Computed values

## 1T'-molybdenum(IV) telluride
rev-vdW-DF2 results
volume: 25.5 Å³ per atom
expt.: MoTe2 (P63/mmc): volume = 24.96 Å³/atom (diffraction)

## ordered Hf0.25Ti0.75O2 (space group C2/m), under uniaxial strain of +1.5% in the [001] direction
r²SCAN results
volume: 11.0 Å³ per atom

## AlCo8Nb3 (space group R3m)
PET-OMat-S (machine-learned potential) results
volume: 12.5 Å³ per atom

## VSi4C5 (space group P3m1)
PET-OMat-S (machine-learned potential) results
volume: 10.7 Å³ per atom